First-principles data

| Crystal | Symmetry | Method | Remark | Calculated E_gap [eV] | measured |
|---|---|---|---|---|---|
| La₃RuGe₂ | Pnma | r2SCAN | - | 0.0 | - |
| Al₆WO₁₂ | P1̄ | HSE06 | - | 3.6 | - |
| Zn₂InRuO₆ | R3 | HSE06 | - | 2.3 | - |
| In2O | P-3m1 | r2SCAN | - | 0.0 | - |
| TiGeRuO₆ | P2₁/c | r2SCAN+U | - | 2.1 | - |
| MgRu₂O₆ | Pbcn | HSE06 | - | 1.7 | - |
| CuMgFeO₃ | C2/m | r2SCAN+U | - | 1.1 | - |
| Fe₂SiO₃Se | I4/mmm | r2SCAN+rVV10 | - | 1.1 | - |
| AuHfTiO₅ | P1̄ | r2SCAN+U | - | 0.4 | - |
| Cd2Sb2O7 | Fd-3m | HSE06 | - | 2.2 | - |
| Sr3CaAl2Ru2O12 | P42/nnm | HSE06 | - | 1.9 | - |
| Nb₂V₄O₉ | P3c1 | HSE06 | - | 1.0 | - |
| ZnGeN2 | I-42d | r2SCAN | - | 2.0 | ZnGeN2 (Pna21): band gap 3.2 eV (powder, diffuse reflectance at room temperature) |
| RbN | C2/m | r2SCAN | - | 0.0 | - |
| pyrophanite (MnTiO₃) | - | r2SCAN+U | - | 2.6 | - |
| BCN | P2/m | r2SCAN | - | 3.3 | - |
| MgBe₂As₂ | P3̄m1 | HSE06 | - | 1.0 | - |
| NaMg₅Ni₂O₈ | C2/m | r2SCAN+U | - | 0.5 | - |
| Y₁₁VB₁₈O₃ | P3m1 | r2SCAN | - | 0.0 | - |
| Mg7NiO8 | P4/mmm | r2SCAN+U | - | 4.1 | - |
| BiO2 | C2/c | G0W0 with spin-orbit coupling | - | 2.5 | optical gap 2.0 eV (monoclinic, powder, UV-Vis diffuse reflectance) |
| InSbO₃ | P2₁/c | r2SCAN+rVV10 | - | 1.6 | - |
| Pr₆CoBr₁₀ | P1̄ | r2SCAN+rVV10 | 4f levels left out | 0.4 | - |
| Na₂CdTe₂ | Ibam | HSE06 | - | 2.2 | - |
| BaB₂C₄ | Cmcm | r2SCAN | - | 0.0 | - |
| PbAu₂O₅ | Cmcm | r2SCAN+rVV10 | - | 0.0 | - |
| TiFeBe₄ | P6̄m2 | r2SCAN | - | 0.0 | - |
| SrCrTiO6 | P-1 | r2SCAN | - | 1.8 | - |
| Rh(CO₂)(CO₃) | P3 | HSE06+D3 | - | 2.4 | - |
| AlSi3C3N | P3m1 | r2SCAN | - | 2.6 | - |
| ScWP | Pnma | r2SCAN | - | 0.0 | - |
| MgTaO | R-3m | r2SCAN | - | 0.0 | - |